Computed values

| Compound | Symmetry | Case | lab value | Theory | Remark | Atomic volume [Å3/atom] |
|---|---|---|---|---|---|---|
| RuPb | Pm-3m | - | - | r2SCAN+SOC | - | 18.1 |
| BeSnPAs | #9 | - | - | B3PW91 | - | 21.0 |
| Li2CdI4 | #111 | under biaxial strain of +2.4% in the (001) plane | - | DFT-r2SCAN | - | 37.8 |
| Ta2PtCu3 | #166 | - | - | DFT-r2SCAN | - | 14.1 |
| L11-ordered AuCu | - | - | AuCu (P4/mmm): volume 14.39 Å³/atom (diffraction) | EAM (force field) | doubtful: it relaxed to a cell whose proportions differ from the given one's by over 8% | 13.9 |
| YPd3P | #107 | - | - | DFT-PBEsol | - | 16.8 |
| InSbSe3 | #36 | [100] axis strained uniaxially by -1.5% | - | MACE-MPA-0+D3(BJ) (machine-learned potential) | - | 26.3 |
| KHS (potassium hydrogen sulfide) | #11 | - | - | AM05 | - | 23.7 |
| Ag3Cu5 | Cmmm | - | - | HISS | - | 14.2 |
| Cd2GeSe4 | I-4 | - | - | DFT (LDA) | - | 25.1 |
| YNi2Si2 | #139 | under biaxial strain of +1% in the (110) plane | unstrained YNi2Si2 (I4/mmm): volume 14.97 Å³/atom (diffraction) | OFR2 | - | 14.8 |
| TiSn2S6 | #162 | - | - | r2SCAN+D3(BJ) | - | 22.0 |
| HfSnSi2CGe3 | #8 | - | - | DFT-PBEsol | - | 19.6 |
| GaAl3N3P | #8 | under biaxial strain of -1.5% in the (010) plane | - | PET-MAD-S 1.6 (machine-learned potential) | - | 12.6 |
| Sr2Ca2Mg2AsP3 | Cm | - | - | DFT-HSE06 | - | 25.3 |
| GaNbO4 (gallium niobate) | #216 | - | GaNbO4 (C2): volume 12.59 Å³/atom (diffraction) | MACE-MPA-0 (machine-learned potential) | - | 26.0 |